Simulation summary

compound, symmetry, case, theory, remark, result, expt.
Pt, R-3m, -, SOGGA, -, electronic density of states near the Fermi level (within about 0.2 eV) 1.819 states/eV per atom; mean Fermi velocity ⟨vF⟩ 3.509 10⁵ m/s, -
Mg4Zn2GeO8, I4/mmm, -, LDA, -, theoretical VBM–CBM gap 2.3 eV, -
CaNi4O8, R-3m, "-1.5% strain along [0001], no Poisson relaxation", HISS, -, theoretical VBM–CBM gap 2.3 eV, -
AsGe2Pb2Sb3Sr2, Cm, -, HLE16, -, electron effective mass m* 0.16 m_e, -
Zr3S3SeTe2, Cm, -, rVV10, -, enthalpy of formation -1.2 eV/atom, -
CaTlSeBr, R3m, -, LDA, -, electron effective mass m* 1.19 m_e, -
Ga3IrSr, I4mm, -, SevenNet-l3i5 (machine-learned potential), -, lowest zone-centre optic mode frequency (negative when imaginary) 46.60 cm^-1, -
S3TeZr2, P3m1, -, rVV10, -, enthalpy of formation -1.5 eV/atom, -
GeHfO8Ti2, Imm2, -, PBEsol, without LO-TO splitting, maximum zone-center phonon frequency (no LO-TO splitting) 801 cm^-1, -
In5P2As3, Imm2, -, r²SCAN+D3(BJ), -, theoretical smallest direct gap 0.426 eV, "In5P2As3 (alloy, F-43m): band gap = 0.79 eV (film, 77 K, photoluminescence)"
SrCd2O3, Immm, on the lattice of SrZn2O3, HSE06, -, theoretical VBM–CBM gap 1.4 eV, -
RbKAu4P2, I-4, -, PBEsol, without LO-TO splitting, maximum zone-center phonon frequency (no LO-TO splitting) 467 cm^-1, -
TiSTe, P-6m2, -, r²SCAN+D3(BJ)+SOC, -, magnetic moment per atom 0.0 μB per atom, -
HfMoSn, I4mm, -, r2SCAN, -, density 11.34 g/cm3; nearest-neighbor distance averaged over all atoms 2.895 Å; cell parameter a 3.545 Å; c 9.165 Å; Mo-site bond length averaged over the 10 nearest neighbours 2.945 Å, -
Al2SSe2, C2/m, -, DD-RSH-CAM, -, theoretical smallest direct gap 2.250 eV, -
Li3PS4, I-42m, -, LDA, -, theoretical VBM–CBM gap 2.7 eV, -